CdCu2SiSe4 in I-42m, No. 121 by r²SCAN → mean atomic volume 22 Å^3/atom
BeCu2SiSe4 in I-42m, No. 121 by r²SCAN → mean atomic volume 20 Å^3/atom
ordered Mg0.5Cd0.5 in Pmma, No. 51 by r²SCAN → mean atomic volume 21 Å^3/atom; vs measured: volume = 21.31 Å³/atom (diffraction)
Rh5Ga2Al in Pbam by r²SCAN → mean atomic volume 14 Å^3/atom
rubidium cadmium chloride in Pnma, No. 62 by HSE06+D3 → mean atomic volume 26 Å^3/atom; vs measured: volume = 26.90 Å³/atom (diffraction)
NaCl-type PaAs by r²SCAN → mean atomic volume 24 Å^3/atom
magnesium zirconate in R-3, No. 148 by r²SCAN → mean atomic volume 12 Å^3/atom
Sr3Mg8Cd(PO4)8 in P-3, no spin by PBE0 → mean atomic volume 14 Å^3/atom
lanthanum zinc titanate in P21/c, No. 14 by HSEsol → mean atomic volume 12 Å^3/atom; vs measured: volume = 12.33 Å³/atom (diffraction)
CoCa2SbO6 in P21/c, No. 14 by r2SCAN+U → mean atomic volume 12 Å^3/atom
V5Mo4Al intermetallic in P4/mmm, No. 123 by r²SCAN → mean atomic volume 14 Å^3/atom
scandium nickel germanide (Sc3Ni6Ge2) in Im-3m, No. 229 by r²SCAN → mean atomic volume 14 Å^3/atom
Mg32Bi15AsO72 in P3, No. 143 by r²SCAN → mean atomic volume 11 Å^3/atom
HgC3NH10I3 in P21/c by r2SCAN+rVV10 → mean atomic volume 16 Å^3/atom
Nb2Te2S in P21/m by r²SCAN → mean atomic volume 27 Å^3/atom
perovskite yttrium scandate by r2SCAN+rVV10 → mean atomic volume 12 Å^3/atom
lithium barium tantalum nitride (Li3Ba2TaN4) in C2/c, No. 15 by r2SCAN+rVV10 → mean atomic volume 15 Å^3/atom
iron nickel germanide (Fe3Ni12Ge) in P4/mmm, No. 123 by r²SCAN → mean atomic volume 11 Å^3/atom
Sr2Pt3 in Cmce by r²SCAN → mean atomic volume 23 Å^3/atom
zirconium gold antimonide (Zr2AuSb4) in P-4m2, No. 115, non-spin-polarized by r2SCAN+rVV10 → mean atomic volume 24 Å^3/atom
Ni15Zn4Al intermetallic in P4/mmm, No. 123 by r²SCAN → mean atomic volume 11 Å^3/atom
scandium titanium oxide (Sc2Ti2O7) in C2/m, No. 12 by r2SCAN+rVV10 → mean atomic volume 13 Å^3/atom
CeRhSb in Pnma by r²SCAN → mean atomic volume 23 Å^3/atom; vs measured: volume = 22.53 Å³/atom (293 K, diffraction)
ZrCu4Ag intermetallic in F-43m, No. 216 by r²SCAN → mean atomic volume 14 Å^3/atom
Li4MnB2O6 in Pnnm, No. 58 by HSE06 → mean atomic volume 9 Å^3/atom
A15-type V3Ge, non-spin-polarized by r²SCAN → mean atomic volume 13 Å^3/atom; vs measured: V3Ge (Pm-3n): volume = 13.69 Å³/atom (diffraction)
Sc2GeS in R-3m, No. 166 by r²SCAN → mean atomic volume 19 Å^3/atom
calcium tin niobium oxide (Ca7Sn16NbO32) in Cm, No. 8 by r2SCANh → mean atomic volume 15 Å^3/atom
ZrIrAs in Pnma, no spin by r²SCAN → mean atomic volume 17 Å^3/atom
sodium copper manganese telluride (NaCuMnTe2) in P3m1, No. 156 by r2SCAN+rVV10 → mean atomic volume 25 Å^3/atom
WGa16Te8Se31 in Cm, No. 8 by HSEsol → mean atomic volume 25 Å^3/atom
ZrTeS in P-3m1, No. 164 by r2SCAN+rVV10 → mean atomic volume 27 Å^3/atom